DFT results

formula & symmetry & system & theory & remark & result & experiment \\
\hline
Ba4Au8SnBiAs6 & I-42m & - & PET-OMat-S (machine-learned potential) & - & ΔEf -0.6 eV per atom & - \\
Ca₂Al₂Te₅ & P3̄m1, No. 164 & +0.8% (0001) biaxial strain & HSE03 & - & calculated energy gap 0.8 eV & - \\
VPt₃S₈ & C2/m, No. 12 & - & HSE06 & - & calculated energy gap 0.0 eV & - \\
Rh₃PO₇ & R3m, No. 160 & - & SevenNet-0 (machine-learned potential) & - & bulk elastic modulus 155 GPa & - \\
KTiSe₂ & C2/c, No. 15 & cell parameters taken from RbTiSe₂ & PBEsol & - & maximum spin magnetic moment on a single atom 0.816 μ_B & - \\
Cr₂HfTaC₂N₂ & C2/m, No. 12 & - & HSE12s & - & net spin moment 0.6 Bohr magnetons per atom & - \\
Co₂PtSnGe & Amm2, No. 38 & external pressure of 6 GPa & PBEsol & - & net spin moment 0.0 Bohr magnetons per atom & - \\
Zn₂Hg₂SSe₃ & P3m1, No. 156 & - & GAM & - & ΔEf -0.3 eV per atom & - \\
Cd₃ZnSSe₃ & P3m1, No. 156 & - & Stillinger-Weber (force field) & - & Voigt–Reuss–Hill shear modulus 33.73 GPa; polycrystalline Young's modulus (Hill) 85.54 GPa; elastic tensor component C11 109.8 GPa; elastic tensor component C12 41.90 GPa; elastic tensor component C13 34.65 GPa; elastic tensor component C33 111.7 GPa & - \\
beta-BeO & - & +3% (100) biaxial strain & WC & - & me* 0.54 m0 & - \\
LiMnAu₂ & Fm3̄m, No. 225 & moments at tetrahedral angles & WC & - & net spin moment 0.0 Bohr magnetons per atom & - \\
Ba₄HfSn₂RuO₁₂ & R3̄m, No. 166 & - & PBEsol & - & net spin moment 0.1 Bohr magnetons per atom & - \\
CrFe₃Te₄ & P4̄3m, No. 215 & -3% (001) biaxial strain & PBEsol & - & mean atomic volume 22 Å3/atom & - \\
Pb₆Se₅ & C2/m, No. 12 & - & r2SCAN & - & calculated energy gap 0.0 eV & - \\
NiSn2 & I4/mcm & - & MACE-MPA-0 (machine-learned potential) & - & elastic tensor component C44 23.34 GPa; VRH Poisson's ratio 0.339; longitudinal sound velocity vl (polycrystalline) 3.998 km/s; isotropic aggregate VS 1.974 km/s; ΘD (elastic) 245.5 K & - \\
C₅H₅NO₃S & P2₁/c, No. 14 & external pressure of 2 GPa & r²SCAN+D3(BJ) & - & a 5.024 Å; b-axis lattice constant 14.70 Å; c lattice constant 7.657 Å; crystal density 2.009 g/cm3; mean distance to the closest neighbouring atom 1.194 Å; minimum first-shell distance around C 1.075 Å & C5H5NO3S (P21/c): a = 5.428 Å (single crystal, 298 K, single-crystal X-ray diffraction, on the paper's own axes) \\
Au₂Co₂TeO₆ & C2/m, No. 12 & cell parameters taken from Ag₂Co₂TeO₆ & PBEsol & - & net spin moment 0.5 Bohr magnetons per atom & - \\
La₂AgAs₂O & C2/m, No. 12 & uniaxial strain ε = -0.8% along [001] & PBEsol & - & mean atomic volume 22 Å3/atom & - \\
Hf₂W₃Ni & C2, No. 5 & external pressure of 8 GPa & HSE06 & - & DOS within ~0.2 eV of EF 0.532 states/eV per atom & - \\
LiGeBiS3 & P3m1 & - & GAM & - & ΔEf -0.4 eV per atom & - \\
CdNiO2 & Pmmm & - & PBEsol & - & mean atomic volume 11 Å3/atom & - \\
GeHf₅N₈ & F4̄3m, No. 216 & - & PBEsol & - & Voigt–Reuss–Hill shear modulus 108.5 GPa; polycrystalline Young's modulus (Hill) 280.9 GPa; elastic tensor component C11 355.7 GPa; elastic tensor component C12 163.7 GPa; elastic tensor component C44 117.8 GPa & - \\
SnMoS₄ & - & isolated sheet, in-plane εxx = εyy = +1.6% & HSE12s & - & VBM depth below vacuum 6.3 eV & - \\
AlTeS & P2₁/c, No. 14 & - & r2SCAN & - & calculated energy gap 0.0 eV & - \\
In₃GaAs₃Sb & P4/mmm, No. 123 & - & HSE06 & doubtful: it includes the strain energy of another functional's geometry & ΔEf 0.0 eV per atom & - \\
ordered ScSi₀.₂₅Ge₀.₇₅ & Cm, No. 8 & - & HSE06 & - & mean atomic volume 19 Å3/atom & - \\
Fr₂NiF₆ & Fm3̄m, No. 225 & +1.5% (001) biaxial strain & HSE06 & doubtful & me* 5.19 m0 & - \\
NaLiPb2S3 & Cm & - & HSE06 & - & calculated smallest valence-to-conduction band gap at the same k-point 2.008 eV & - \\
COTe & R3m & -1% uniaxial strain along [11-20] & rVV10 & doubtful & hole eff. mass (directional harmonic avg.) 1.380 m0 & - \\
Ba₂LaRuO₆ & P1̄, No. 2 & - & PBEsol & - & mean atomic volume 15 Å3/atom & volume 15.59 Å³/atom (diffraction) \\
CrPdNi₆ & P4/mmm, No. 123 & - & PET-OMat-S (machine-learned potential) & - & bulk elastic modulus 188 GPa & - \\
Lu₂ScNbO₇ & Cmcm, No. 63 & - & r2SCAN & - & crystal density 7.388 g/cm3; mean distance to the closest neighbouring atom 2.064 Å; a 10.34 Å; b-axis lattice constant 7.199 Å; c lattice constant 7.243 Å; ⟨dNN⟩ (Sc site, 8-fold coordination) 2.426 Å & - \\